Calculated properties

crystal	symmetry	case	experiment	theory	remark	result
LaYAuZn	F-43m	-	-	PBEsol	without LO-TO splitting	highest zone-center phonon frequency 130 cm⁻¹
LaAuAgGe₂	I4̄m2, tetragonal	-	-	HSE06	-	calculated band gap 0.00 eV
TaRuSb	F-43m	+2.4% uniaxial strain along [001]	-	r2SCAN	-	density 11.39 g/cm³; mean distance to the nearest neighbour 2.674 Å; shortest distance from Ta to its first shell of neighbours 2.674 Å; longest distance from Ta to its first shell of neighbours 2.674 Å; mean transverse strain -0.762 %
LaLuAg₂O₂	Imma, orthorhombic	-	-	r2SCAN	-	mean distance from Lu to its 4 nearest neighbours 2.173 Å
In₃P₂As	C222, orthorhombic	-	-	PBEsol+D3	doubtful: it includes the strain energy of another functional's geometry	formation energy -0.21 eV per atom
iron(IV) fluoride (FeF₄)	Cmmm, orthorhombic	uniaxial [100] strain of +1.5%	-	r²SCAN+rVV10	not the ground state; doubtful: two programs disagree under rVV10	volume 12.0 Å³ per atom
Sr₂OI₂	Ibam, orthorhombic	(100)-plane biaxial strain: +2%	-	HSE06	-	calculated band gap 4.32 eV
silver gallium ditelluride (AgGaTe₂)	R3̄m, rhombohedral	same cell size and shape as InGaTe₂	unstrained AgGaTe2 (chalcopyrite, I-42d): band gap 1.31 eV (300 K, direct)	HSE06	-	calculated band gap 0.00 eV
Cu3AgCl4	I-42m	+1.6% biaxial strain in the (001) plane	-	MACE-MPA-0+D3(BJ) (machine-learned potential)	-	lowest optical phonon at the zone centre (negative if imaginary) 19.85 cm⁻¹
Ru₂AuGa₄	I4/mmm, tetragonal	-	-	PBEsol	-	calculated band gap 0.00 eV
NS₂O	P1̄, triclinic	P = 4 GPa	-	vdW-DF-cx	-	calculated smallest direct gap 2.072 eV
lithium fluorosulfate (LiSO₃F)	C2/m, monoclinic	(001)-plane biaxial strain: -0.75%	unstrained LiSO3F (C2/m): volume 13.50 Å³/atom (diffraction)	r²SCAN+D3(BJ)	-	volume 12.2 Å³ per atom
In₃Al₂P₂Sb₃	R3m, rhombohedral	-	-	MACE-MPA-0 (machine-learned potential)	-	volume 29.4 Å³ per atom
KNa3S2	P-4m2	-	-	HSE06	doubtful: it includes the strain energy of another functional's geometry	formation energy -1.11 eV per atom
Al₃NPAs	Imm2, orthorhombic	(001)-plane biaxial strain: -2%	-	PBEsol on HSE06 bands+SOC	-	electron mobility at 300 K (mean over directions) 1059 cm²/(V s); electron mobility at 300 K (in the strained plane, on average) 890.3 cm²/(V s); hole mobility at 300 K (mean over directions) 40.24 cm²/(V s); hole mobility at 300 K (in the strained plane, on average) 59.37 cm²/(V s); hole mobility at 300 K (normal to the strained plane) 1.989 cm²/(V s)
WMo₃N₄	Cmm2, orthorhombic	-	-	PBEsol	-	resistivity at 300 K 26.9 μΩ cm
HgCd3STe3	Amm2	-	-	Stillinger-Weber (force field)	-	shear modulus (Hill average) 20.51 GPa; Young's modulus (Hill average) 53.66 GPa; Poisson's ratio (Hill average) 0.308; longitudinal speed of sound in a polycrystal 3.430 km/s; transverse speed of sound in a polycrystal 1.807 km/s; elastic Debye temperature 190.5 K
PtCuAl₂	Fm3̄m, cubic	-	-	PBEsol	-	density of states within about 0.2 eV of the Fermi level 0.215 states/eV per atom; mean Fermi velocity 11.47 10⁵ m/s; shear modulus (Hill average) 38.19 GPa; Young's modulus (Hill average) 106.6 GPa; elastic constant C11 178.5 GPa; elastic constant C12 165.2 GPa
NiCu4	I4/m	+2.4% biaxial strain in the (001) plane, other dimensions held	-	PBEsol	without LO-TO splitting	highest zone-center phonon frequency 224 cm⁻¹
SrYRu₂Si₂	P4mm, tetragonal	-	-	r²SCAN+SOC	-	density of states within about 0.2 eV of the Fermi level 0.617 states/eV per atom
TiAgIn	P63/mmc	-	-	LDA	-	volume 17.5 Å³ per atom
Mn₃CoNi₂	Pmmm, orthorhombic	-	-	MEAM (force field)	not the ground state	volume 11.6 Å³ per atom
YO₂	C2/m, monoclinic	same cell size and shape as LaO₂	-	PBEsol	-	mean distance to the nearest neighbour 2.045 Å; mean distance from the Y site to its 8 nearest neighbours 2.517 Å
BaMgAg₂Al	I4̄m2, tetragonal	-	-	PBEsol	-	bulk modulus 49 GPa
Rb₄Al₃GaSi₂Ge₂	Imm2, orthorhombic	-	-	r2SCAN	-	hole mass (harmonic mean over directions) 0.126 m_e; highest zone-centre vibration of the computed cell 435.9 cm⁻¹; energy of mixing from Rb2Ga2SiGe and Rb2Al2SiGe in the P-6m2 structure 3.500 meV/atom
Mg₄SiSn	P4/mmm, tetragonal	-	-	r²SCAN+SOC	-	volume 23.4 Å³ per atom
Ta₂AlC MAX phase	P6₃/mmc, hexagonal	+2.4% (101̄0) biaxial strain, out-of-plane dimension fixed	-	HSE06	-	density of states within about 0.2 eV of the Fermi level 0.303 states/eV per atom; energy relative to the unstrained cell 24.14 meV/atom; mean in-plane stress, positive in tension 10.57 GPa
CuAl₂AsTe₂	I4̄m2, tetragonal	-	-	LDA	without LO-TO splitting	highest zone-center phonon frequency 373 cm⁻¹
orthorhombic zinc germanium dinitride	Pna2₁, orthorhombic	(001)-plane biaxial strain: +1.5%	-	PBEsol	-	energy relative to the unstrained cell 6.089 meV/atom; mean in-plane stress, positive in tension 5.607 GPa
NaSnH	P2₁/m, monoclinic	-	-	r2SCAN	-	lowest optical phonon at the zone centre (negative if imaginary) 85.13 cm⁻¹
SrZn₂GaGe	I4mm, tetragonal	-	-	PET-OMAD-S (machine-learned potential)	without LO-TO splitting	highest zone-center phonon frequency 217 cm⁻¹
K₃RbCl₄F₄	Amm2, orthorhombic	-	-	r2SCAN	-	mean electron effective mass 1.70 electron masses